Computed values

HSE06@PBE run on orthorhombic Cs1 In1 O1 S1 in Pmm2, under 1.5 GPa pressure finished: calculated smallest direct gap = 1.525 eV
PBE+D3(BJ) run on trigonal As2 Ga3 Sb1 in P3m1 (remark: doubtful: it includes the strain energy of another functional's geometry) finished: energy of formation = -0.21 eV per atom
PBE run on hexagonal HfC (hafnium carbide) in P63mc, initial space group P63mc, form 1 finished: lattice constant a = 3.664 Å, lattice constant c = 10.82 Å, density = 10.06 g/cm³, mean distance to the nearest neighbour = 2.160 Å, shortest distance from Hf to another atom = 2.137 Å [experimental value: HfC (rock salt, Fm-3m): density = 12.67 g/cm³ (theoretical density)]
LDA run on hexagonal Mo1 Re1 S8 W2 in P-6m2 finished: energy of formation = -0.90 eV per atom
r2SCAN run on orthorhombic TiAl3 (titanium trialuminide) in Pmm2 finished: density of states within about 0.2 eV of the Fermi level = 0.612 states/eV per atom, mean Fermi velocity = 4.840 10⁵ m/s, energy relative to the C2/m structure = -100.0 meV/atom
PET-OMat-S (machine-learned potential) run on monoclinic Ge1 Mo1 Si3 W1 in Cm, +3% axial strain in the [100] direction finished: energy relative to the unstrained cell = 13.63 meV/atom, uniaxial stress, positive in tension = 10.11 GPa
HSE06@PBE run on MgSn5O6 in Cm, at 9 GPa finished: calculated band gap = 0.42 eV
PBE+D3(BJ) run on hexagonal Se4 Ta1 W1 in P-6m2 finished: volume = 20.6 Å³ per atom
LDA run on GaSe (gallium selenide), two-dimensional (2D) nanosheet finished: calculated band gap = 2.15 eV
r2SCAN+rVV10 run on trigonal ordered Ge0.25Si0.75O2 in P3m1 finished: mean electron mass = 0.58 electron masses
Tersoff (force field) run on hexagonal-diamond germanium, (0001)-plane biaxial strain: -3% finished: energy relative to the unstrained cell = 24.79 meV/atom, mean in-plane stress, positive in tension = -6.107 GPa
PBEsol run on B20 manganese monosilicide finished: density of states within about 0.2 eV of the Fermi level = 0.673 states/eV per atom, spin polarisation near the Fermi level = -38.60 %, largest spin moment on one atom = 0.953 μB [experimental value: ordered moment = 0.4 μB (cubic B20, for Mn, 0 K)]